Simulation summary

crystal, space group, functional, cell volume per atom [A^3/atom], measured
C3NH5Br, P-1, rVV10, 11, "volume 10.66 Å³/atom (100 K, diffraction)"